Computed values

We ran DFT-LDA on Cu3Ag (Cmmm) (remark: without LO-TO splitting) and found that its ω_max(Γ) is 291 cm⁻¹.
When Ba2SeH2 (I4/mmm) (+1% (100) biaxial strain, out-of-plane dimension fixed) is calculated with r²SCAN (remark: without LO-TO splitting), the ω_max(Γ) is 840 cm⁻¹.
We ran HSE on the Mg-Co-Ga compound MgCoGa (I4mm) (remark: doubtful; without LO-TO splitting) and found that its ω_max(Γ) is 278 cm⁻¹.
When SbNO (Cc) is calculated with r²SCAN (remark: without LO-TO splitting), the ω_max(Γ) is 886 cm⁻¹.
When TaW3Se7Te (P3m1) is calculated with r2SCAN+D3(BJ) (remark: without LO-TO splitting), the ω_max(Γ) is 301 cm⁻¹.
We ran MACE-MPA-0 (machine-learned potential) on Ba2BiO6 (barium bismuth oxide) (Fm-3m) (remark: without LO-TO splitting) and found that its ω_max(Γ) is 504 cm⁻¹.
When the Zr-Pd-Sn compound ZrPdSn (P6_3/mmc) is calculated with PET-OMAD-S (machine-learned potential) (remark: without LO-TO splitting), the ω_max(Γ) is 224 cm⁻¹.
When AuRhS2 (gold rhodium sulfide) (R-3m) is calculated with r²SCAN (remark: without LO-TO splitting), the ω_max(Γ) is 440 cm⁻¹.
When Ca2BiSbO6 (R-3) (on the lattice of Ba2BiSbO6) is calculated with GGA-PBEsol (remark: without LO-TO splitting), the ω_max(Γ) is 561 cm⁻¹.
We ran PET-OMAD-S (machine-learned potential) on Al3P2As (P3m1) (remark: without LO-TO splitting) and found that its ω_max(Γ) is 429 cm⁻¹.
When Ba2LaTaO6 (barium lanthanum tantalum oxide) (C2/m) (-3% (001) biaxial strain, out-of-plane dimension fixed) is calculated with r2SCAN+D3(BJ) (remark: without LO-TO splitting), the ω_max(Γ) is 838 cm⁻¹.
We ran GGA-PBEsol on PbRe2O6 (lead rhenium oxide) (P-31m) (remark: doubtful; without LO-TO splitting) and found that its ω_max(Γ) is 620 cm⁻¹.
When K2HgPbO4 (potassium mercury lead oxide) (P2/m) is calculated with DFT-LDA (remark: without LO-TO splitting), the ω_max(Γ) is 461 cm⁻¹.
In the lab, Ga (Cmce) at ambient pressure shows a highest zone-centre phonon of 246 cm⁻¹ (Raman scattering). When Ga (Cmcm) (pressure: 3 GPa) is calculated with HSE (remark: doubtful: it relaxed to a cell whose proportions differ from the given one's by over 8%; without LO-TO splitting), the ω_max(Γ) is 207 cm⁻¹.
When CsAgMgTe2 (cesium silver magnesium telluride) (I-4m2) (in the CsAgCdTe2 lattice) is calculated with r²SCAN (remark: without LO-TO splitting), the ω_max(Γ) is 245 cm⁻¹.
We ran HSEsol on PbSnS3 (lead tin sulfide) (C2/m) (remark: without LO-TO splitting) and found that its ω_max(Γ) is 361 cm⁻¹.
When L12 TiAl3 (Pm-3m) is calculated with HSE03 (remark: without LO-TO splitting), the ω_max(Γ) is 353 cm⁻¹.
When Ti2MoSi (titanium molybdenum silicide) (Ama2) is calculated with GGA-PBEsol (remark: without LO-TO splitting), the ω_max(Γ) is 338 cm⁻¹.
When KTlPb2Cl6 (R3) (+3% biaxial strain in the (10-10) plane) is calculated with r²SCAN (remark: without LO-TO splitting), the ω_max(Γ) is 232 cm⁻¹.
When Nb2Mo3N5 (P-6m2) is calculated with PET-MAD-S 1.6 (machine-learned potential) (remark: without LO-TO splitting), the ω_max(Γ) is 716 cm⁻¹.
When the Y-Pd-Rh compound Y2PdRh (P4/mmm) is calculated with GGA-PBEsol (remark: without LO-TO splitting), the ω_max(Γ) is 202 cm⁻¹.
We ran PET-OMAD-S (machine-learned potential) on Ta2Mo2CN (Pm) (remark: without LO-TO splitting) and found that its ω_max(Γ) is 700 cm⁻¹.
We ran SevenNet-l3i5 (machine-learned potential) on K2NiF4-type Ba2RuO4 (remark: without LO-TO splitting) and found that its ω_max(Γ) is 428 cm⁻¹.
When Zr2Cu2Ag2InAl (P-4m2) is calculated with MACE-MPA-0 (machine-learned potential) (remark: without LO-TO splitting), the ω_max(Γ) is 245 cm⁻¹.
We ran PET-OMAD-S (machine-learned potential) on CuGa3P2Se2 (P-4m2) (remark: without LO-TO splitting) and found that its ω_max(Γ) is 357 cm⁻¹.
We ran r²SCAN on In3GaAl2N6 (P3m1) (-1.2% biaxial strain in the (0001) plane) (remark: without LO-TO splitting) and found that its ω_max(Γ) is 816 cm⁻¹.
We ran HSE on PdGe (palladium germanide) (P2_13) (pressure: 10 GPa) (remark: without LO-TO splitting) and found that its ω_max(Γ) is 207 cm⁻¹.
When YCo2B2 (yttrium cobalt boride) (Fddd) is calculated with GGA-PBEsol (remark: without LO-TO splitting), the ω_max(Γ) is 778 cm⁻¹.
We ran r²SCAN on CsBe4P3 (cesium beryllium phosphide) (P4/mmm) (ε_[100] = +1%, uniaxial) (remark: without LO-TO splitting) and found that its ω_max(Γ) is 612 cm⁻¹.
We ran GGA-PBEsol on KNa2PO4 (I-42m) (remark: without LO-TO splitting) and found that its ω_max(Γ) is 974 cm⁻¹.
When MgInCl3 (magnesium indium chloride) (Pm-3m) is calculated with GGA-PBEsol (remark: without LO-TO splitting), the ω_max(Γ) is 303 cm⁻¹.
When CrRh4 (I4/m) (+1% uniaxial strain along [100]) is calculated with r²SCAN (remark: without LO-TO splitting), the ω_max(Γ) is 218 cm⁻¹.